Task: estimate the vdW-DF-cx result for Re$_{2}$Al intermetallic (I4/mmm).
Answer: mean atomic volume 14.2 A^3/atom

Q: What does an optimally tuned hybrid with spin-orbit coupling give for barium bismuth indium sulfide (Ba$_{2}$BiInS$_{5}$) (Cmc2$_{1}$) (geometry optimized at the r²SCAN+rVV10 level)?
A: The calculated minimum direct band gap is 2.79 eV.

Task: estimate the optB86b-vdW result for cadmium orthosilicate (Fddd).
Answer: lattice constant a 6.035 Å, cell length b 9.841 Å and unit cell dimension c 11.912 Å
When it is measured, a = 6.011 Å (single crystal, single-crystal X-ray diffraction, on the paper's own axes).

Task: estimate the vdW-DF3-opt2 result for LiFePO4 (Pnma).
Answer: spin moment per Fe atom 3.28 Bohr magnetons
As measured, it has an ordered moment of 3.93 μB (olivine, single crystal, for Fe, 10 K, single-crystal neutron diffraction).

Q: What does optB86b-vdW give for Ta2AlC MAX phase (P63/mmc)?
A: The lattice constant a is 3.082 Å and the unit cell dimension c is 13.898 Å.
In the lab, it shows a = 3.07, c = 13.8 Å (MAX phase).

Task: estimate the r2SCAN+U result for orthorhombic perovskite samarium ferrite (remark: in its own antiferromagnetic order; 4f moments left out).
Answer: total magnetic moment per atom 0.00 μB per atom
Experiment gives SmFeO3 (Pnma) a saturation moment per atom of 0.0082 μB (orthoferrite, in a saturating field, weak ferromagnetic moment of canted antiferromagnet).

Q: What does DFT (PBEsol) give for scandium chromium oxide (Sc$_{3}$CrO$_{6}$) (R-3) (remark: without LO-TO splitting)?
A: The highest-frequency Γ mode without LO–TO splitting is 679 cm-1.

Task: estimate the vdW-DF3-opt2 result for Ca3Cr2Si3O12 (Ia-3d).
Answer: lattice constant a 12.008 Å
Measurements on it find a = 12.05 Å (garnet).

Task: estimate the BEEF-vdW result for pyrochlore Sn$_{2}$Ta$_{2}$O$_{7}$.
Answer: lattice constant a 10.755 Å
Experiment gives it a = 10.47 Å (diffraction).

Task: estimate the DFT (PBE) result for GdRh (Pm-3m).
Answer: mean atomic volume 20.8 A^3/atom
When it is measured, the volume is 20.27 Å³/atom (diffraction).

Q: What does HSEsol give for Na$_{2}$ZnGe$_{2}$S$_{6}$ (Cc)?
A: The calculated band gap E$_{g}$ is 3.47 eV.
Experiment gives it a band gap of 3.25 eV.

Task: estimate the revPBE result for L12 ThRh$_{3}$.
Answer: lattice constant a 4.146 Å
In experiments on it, a = 4.146 Å (diffraction).

Q: What does AM05 give for Heusler Ni$_{2}$MnSn (Fm-3m)?
A: The spin moment per Ni atom is 0.24 Bohr magnetons and the spin moment per Mn atom is 3.41 Bohr magnetons.

Task: estimate the DFT-LDA result for CuInTe2 (I-42d).
Answer: lattice constant a 6.114 Å and unit cell dimension c 12.246 Å
In the lab, it shows a = 6.179, c = 12.365 Å (chalcopyrite, 298 K).

Q: What does B3LYP give for defect chalcopyrite HgGa2S4 (I-4)?
A: The lattice constant a is 5.711 Å and the unit cell dimension c is 10.488 Å.
When HgGa2S4 (I-4) is measured, a = 5.507, c = 10.23 Å (tetragonal).

Task: estimate the vdW-DF3-opt2 result for rock-salt sodium bromide (Fm-3m).
Answer: E$_{f}$ -1.61 eV per atom
Measurements on NaBr (Fm-3m) find a formation enthalpy of -1.871 eV/atom (compiled standard enthalpy).

Q: What does SCAN give for dodecacalcium hepta-aluminate (I-4) (remark: without LO-TO splitting)?
A: The highest-frequency Γ mode without LO–TO splitting is 945 cm-1.

Task: estimate the HSEsol result for scheelite-type hafnium germanate.
Answer: calculated band gap E$_{g}$ 6.28 eV

Task: estimate the r2SCAN0 result for SiI4 (Pa-3).
Answer: calculated minimum direct band gap 4.92 eV

Q: What does DFT (PBEsol) give for scheelite-type calcium molybdenum oxide?
A: The highest Γ-point phonon frequency including LO-TO splitting is 900 cm-1.

Q: What does DFT (PBEsol) give for orthorhombic palladium diselenide?
A: The E$_{f}$ is -0.30 eV per atom.

Task: estimate the DFT (PBEsol) result for zinc-blende gallium(III) phosphide (F-43m).
Answer: rigidity modulus μ of the isotropic aggregate 53.1 GPa, isotropic Young's modulus 132 GPa, isotropic Poisson ratio ν 0.241, elastic stiffness c11 134 GPa, elastic stiffness c12 60.1 GPa and elastic stiffness c13 60.1 GPa
Experimentally, it has a shear modulus of 56.5 GPa, a Young's modulus of 142 GPa, a Poisson's ratio of 0.307 (zincblende), a C11 of 141.2 GPa (single crystal, 300 K) and a C12 of 62.53 GPa (zincblende, single crystal, 300 K, n-type, 1-8e16 cm-3).

Task: estimate the DFT (PBE) result for Mn3O4 (I41/amd).
Answer: spin moment per Mn atom 3.75 Bohr magnetons
As measured, it has an ordered moment of 4.34 μB (hausmannite, for Mn, 4.7 K, tetrahedral A site).

Q: What does r2SCAN meta-GGA give for BaCuSeF (P4/nmm)?
A: The lattice constant a is 4.221 Å and the unit cell dimension c is 9.170 Å.
Experimentally, it has a = 4.239, c = 9.122 Å.

Q: What does vdW-DF-cx give for Re2O7 (P212121)?
A: The lattice constant a is 5.466 Å, the cell length b is 12.556 Å and the unit cell dimension c is 15.550 Å.
Measurements on Re2O7 (P212121) find a = 5.448, b = 12.508, c = 15.196 Å (diffraction, on the paper's own axes).

Task: estimate the HSEsol result for CdCl2-type nickel dichloride (remark: of the electrons alone, at long wavelengths).
Answer: optical index n 1.84 and linear birefringence 0.302

Task: estimate the DFT (PBEsol) result for tetragonal scheelite bismuth orthovanadate.
Answer: E$_{f}$ -2.02 eV per atom

Task: estimate the revPBE+D3 result for lanthanum hexaboride (Pm-3m).
Answer: bulk modulus 181 GPa
In experiments on it, the bulk modulus is 164 GPa (CaB6 type).

Q: What does r2SCAN0 give for spinel zinc cobaltite?
A: The lattice constant a is 8.009 Å.
Experimentally, it has a = 8.047 Å (spinel).

Task: estimate the B3LYP result for Sr$_{2}$(VO)$_{3}$(SeO$_{3}$)$_{5}$ (Pnma).
Answer: calculated band gap E$_{g}$ 4.18 eV

Q: What does r2SCANh give for cubic trihafnium tetranitride?
A: The rigidity modulus μ of the isotropic aggregate is 121 GPa, the isotropic Young's modulus is 307 GPa, the isotropic Poisson ratio ν is 0.268, the elastic stiffness c11 is 413 GPa, the elastic stiffness c12 is 125 GPa and the elastic stiffness c13 is 125 GPa.

Q: What does B3LYP give for Pb7O4(BO3)Br3 (C2/c) (remark: it relaxed far from the starting structure)?
A: The calculated minimum direct band gap is 3.62 eV.